Computed values

- EuMn₂Sb₂ (europium manganese antimonide) [P3̄m1, #164]: vdW-DF-cx+U (remark: not the ground state) net magnetic moment μ 2.60 μB/atom
- Cu₂MnSiSe₄ [I4̄2m, #121], lattice parameters set to Cu₂CdSiSe₄ values: PBEsol+U+SOC net magnetic moment μ 0.62 μB/atom
- HfVS₂Se₂ [C2/m, #12]: PBEsol+SOC net magnetic moment μ 0.17 μB/atom
- vanadium(IV) telluride (VTe₂) [P3̄m1, #164], under +1.2% shear between [11̄00] and [0001]: LDA net magnetic moment μ 0.00 μB/atom
- Heusler Co2MnGa [Fm-3m], +3% uniaxial strain along [111]: WC net magnetic moment μ 1.03 μB/atom; vs expt.: unstrained Co2MnGa (L21 full Heusler (Cu2MnAl type), Fm-3m): saturation moment per atom 1.012 μB (magnetometry)
- CeCoIrGe2 [I-4m2]: LDA net magnetic moment μ 0.07 μB/atom
- Ca₂MnO₃ (calcium manganese oxide) [Immm, #71], lattice parameters set to Ca₂CuO₃ values: PBEsol+SOC net magnetic moment μ 0.54 μB/atom
- Co₂RuSi₂ (cobalt ruthenium silicide) [I4/mmm, #139], (001) biaxial strain, ε = +2%: r2SCAN+SOC net magnetic moment μ 0.37 μB/atom
- Fe₃Ge (iron germanide) [Fm3̄m, #225]: r2SCAN+SOC net magnetic moment μ 1.80 μB/atom; vs expt.: saturation moment per atom 1.323 μB (saturation magnetisation)
- Ca4CdCuO6 [C2/m]: r2SCAN net magnetic moment μ 0.08 μB/atom
- V-Cr-Ir-Ni compound VCrIr₃Ni₃ [P6̄m2, #187]: LDA net magnetic moment μ 0.09 μB/atom
- Ti-Ag compound TiAg [Pmma, #51]: HSE06 net magnetic moment μ 0.75 μB/atom
- K₂FeGeTe₄ [I4̄2m, #121]: r2SCAN net magnetic moment μ 0.50 μB/atom
- cubic tetranickel nitride, (001)-plane biaxial strain: +2.4%, cell clamped out of plane: HSE06 (remark: doubtful: the cells may be in different spin or electronic states, so their differences needn't come from the stated change) net magnetic moment μ 0.49 μB/atom
- Fe-Pd-Rh compound FePd₂Rh [I4̄m2, #119], at p = 4 GPa: WC net magnetic moment μ 0.95 μB/atom
- CuCdHgAs₂O₈ [P1, #1]: r2SCAN+D3(BJ) net magnetic moment μ 0.08 μB/atom